DFT results

Within hybrid DFT (HSE06), PtSnO4 (P2/m) is found to have a computed Eg (direct) of 1.918 eV.
Within DFT (PBEsol), RhBa3C3N3 (P63/m) is found to have a computed Eg (direct) of 1.143 eV.
Within hybrid DFT (HSE06), GaZnAgS3 (Cm) (+1% biaxial strain in the (001) plane) is found to have a computed Eg (direct) of 1.928 eV.
N (C2221) (at 1.5 GPa) was studied in M06-SX, where its computed Eg (direct) equals 10.22 eV and its median optical transition energy equals 14.58 eV. Experiment gives N2 (Pa-3) an optical gap of 8.5 eV (film, 6 K, VUV absorption).
Pd2GeO6 (C2/m) was studied in rev-vdW-DF2, where its computed Eg (direct) equals 1.503 eV.
Within hybrid DFT (HSE06), CaRb2Se2O8 (R-3m) is found to have a computed Eg (direct) of 6.012 eV, a modulus of rigidity (Hill average) of 18.82 GPa, an isotropic Young's modulus in the Voigt–Reuss–Hill (VRH) scheme of 48.69 GPa, an elastic tensor component C11 of 67.73 GPa, an elastic tensor component C12 of 33.39 GPa and an elastic tensor component C13 of 20.92 GPa.
Within DFT (PBEsol), Mg3SnO4 (R-3m) is found to have a computed Eg (direct) of 1.157 eV.
NaTlIn2Cl4 (P2/m) was studied in DFT (r2SCAN), where its computed Eg (direct) equals 1.716 eV.
Within DFT (r2SCAN), Ga5BN5P (Cm) is found to have a computed Eg (direct) of 0.210 eV.
Ba2CdSeO6 (Fm-3m) was studied in sX-LDA, where its computed Eg (direct) equals 1.599 eV and its median optical transition energy equals 10.14 eV.
Ca3Sr3As4Sb2 (P-62m) was studied in hybrid DFT (HSE06), where its computed Eg (direct) equals 1.323 eV.
C16H4Br4N4 (P-1) (+3.6% biaxial strain in the (100) plane, other dimensions held) was studied in HSE06+D3, where its computed Eg (direct) equals 2.443 eV, its hole effective mass mh* harmonically averaged over directions equals 1.989 m0, its E_strained − E_unstrained equals 2.047 meV per atom and its mean in-plane stress (negative in compression) equals 0.661 GPa.
ordered inverse spinel TiMg2O4 was studied in rSCAN, where its computed Eg (direct) equals 3.977 eV.
Within WC, AlInS3 (R3c) is found to have a computed Eg (direct) of 1.689 eV.
Within GW (G₀W₀@r²SCAN), p-chloranil (C6Cl4O2) (-0.75% biaxial strain in the (001) plane) is found to have a computed Eg (direct) of 4.215 eV.
WSSe (R3m) was studied in HISS, where its computed Eg (direct) equals 2.127 eV. Experiment gives WSSe (alloy, P63/mmc) an optical gap of 1.77 eV (1 layer, micro-photoluminescence peak).